BaSrYWO6 [P-1] was studied in r2SCAN meta-GGA, where its density equals 6.84 g/cm³, its energy above competing phases equals 58 meV/atom and its cohesive energy equals 6.40 eV/atom.
Fe9Ga7O24 [P1] was studied in r2SCAN meta-GGA, where its shear modulus equals 73 GPa and its Young's modulus equals 193 GPa.
Within r2SCAN meta-GGA, the (0 0 1) surface of Li2CaSiO4 [#121] (remark: may be polar) is found to have a surface energy of 2.23 J/m².
InGaTeS2 [#36] was studied in r2SCAN+rVV10, where its shear modulus equals 19 GPa and its Young's modulus equals 49 GPa.
K3HSe2O8 [#15] was studied in r2SCAN meta-GGA, where its density equals 3.11 g/cm³, its energy above competing phases equals -3 meV/atom and its cohesive energy equals 3.71 eV/atom.
Within r2SCAN meta-GGA, BaThSb2 [R-3m] is found to have a density of 6.68 g/cm³, an energy above competing phases of -83 meV/atom and a cohesive energy of 4.55 eV/atom.
ScNiGa5 [#123] was studied in r2SCAN meta-GGA, where its shear modulus equals 49 GPa and its Young's modulus equals 126 GPa.
Ba2CoReO6 [Fm-3m] was studied in r2SCANh, where its theoretical band gap equals 1.16 eV.
Within r2SCAN meta-GGA, the (103) surface of MgGeAs2 [I-42d] is found to have a surface energy of 0.75 J/m².
Cs2AsTe3 [#14] was studied in HSE06 hybrid DFT, where its theoretical band gap equals 1.57 eV.
Within r2SCAN+U, LiMn2F7 [#15] is found to have a density of 3.63 g/cm³ and an energy above competing phases of 13 meV/atom.
Within r2SCAN meta-GGA, Ti5AlSb2 [#140] is found to have a formation energy of -0.57 eV per atom.
Within HSE06 hybrid DFT, Cu2FeI4 [#121] is found to have a largest atomic moment of 3.59 μB, a magnetisation of 0.00 T and a lead of parallel spins over the best other order of -2 meV per magnetic atom.
The (10-10) surface of Sr3MgTa2O9 [#164] was studied in r2SCAN meta-GGA, where its surface energy equals 1.29 J/m².
Within diffusion Monte Carlo on cohesion (with LDA's fixed nodes, against r2SCAN), Na2SiP2 [#72] is found to have a correction by diffusion Monte Carlo to the cohesive energy of -0.03 eV per atom.
Within r2SCAN meta-GGA, AgZn2AlS4 [#121] is found to have a density of 4.01 g/cm³, an energy above competing phases of 13 meV/atom and a cohesive energy of 3.59 eV/atom.
orthorhombic GdTiO3 (bands: r2scan, kelvin: 600) was studied in r2SCAN+DMFT on the frontier bands at 600 K, where its instantaneous local moment along one axis by DMFT on the frontier bands equals 1 μB.
B2 HfCo was studied in r2SCAN meta-GGA, where its shear modulus equals 85 GPa and its Young's modulus equals 216 GPa.
Within r2SCAN+rVV10, Ge3Se4 [#19] is found to have a formation energy of -0.18 eV per atom.
Within r2SCAN meta-GGA, B2 ZrCo is found to have a bulk modulus of 133 GPa. When it is measured, the bulk modulus is 140 GPa (polycrystal, 296 K, ultrasonic).
Within PBEsol+DMFT at 600 K with a fixed double counting, Fe5B2 [#15] (double counting: fixed, bands: pbesol, kelvin: 600) is found to have a magnetic ions' share of the states at the poorer edge of the gap by DMFT, taken as 0 if there is no gap or a wide band sets it of 0.00 %.
Ti8Nb [#139] was studied in PBEsol+DMFT at 600 K with a fixed double counting, paramagnetic, where its paramagnet's gap by DMFT equals 0.0 eV, its mass enhancement by DMFT equals 1.20, its electronic heat capacity coefficient γ by DMFT, per formula unit equals 43.8 mJ/(mol K²), its largest instantaneous local moment along one axis by DMFT equals 1.77 μB and its paramagnet's largest lasting local moment along one axis by DMFT equals 0.20 μB.
ThFe4Co [P-6m2] was studied in r2SCAN meta-GGA, where its largest atomic moment equals 2.73 μB, its magnetisation equals 1.39 T, its size of the spin polarisation at Fermi level equals 55.6 % and its lead of parallel spins over the best other order equals 90 meV per magnetic atom.
SrB2S4 [#148] was studied in r2SCAN meta-GGA, where its formation energy equals -1.09 eV per atom.
Within r2SCAN meta-GGA, Cs2SiF6 [#225] is found to have a volume of 19.5 Å³ per atom. Experimentally, it has a volume of 19.52 Å³/atom (diffraction).
Within PBEsol+DMFT at 600 K with a fixed double counting, Dy3CrS6 [Pnnm] (remark: 4f levels left out) is found to have a magnetic ions' share of the states at the poorer edge of the gap by DMFT, taken as 0 if there is no gap or a wide band sets it of 21 %.
Within r2SCAN meta-GGA, the (1 0 4) surface of SrCoN [#131] is found to have an ionization energy of 2.42 eV.
ScCu2P2 [#164] was studied in r2SCAN meta-GGA, where its shear modulus equals 50 GPa and its Young's modulus equals 132 GPa.
Li3RhAl4 [Im-3m] was studied in r2SCAN meta-GGA, where its density equals 3.48 g/cm³, its energy above competing phases equals 102 meV/atom, its cohesive energy equals 3.43 eV/atom and its states at Fermi level equals 0.24 per eV per atom.
Within r2SCAN meta-GGA, HfNb3 [#225] is found to have a density of 10.06 g/cm³, an energy above competing phases of 83 meV/atom and a states at Fermi level of 1.71 per eV per atom.
Within r2SCAN meta-GGA, the (1 1 0) surface of YRuO3 [#62] is found to have an ionization energy of 3.98 eV.
Within HSE06 hybrid DFT, GaNb2VO8 [#18] is found to have a theoretical band gap of 2.55 eV.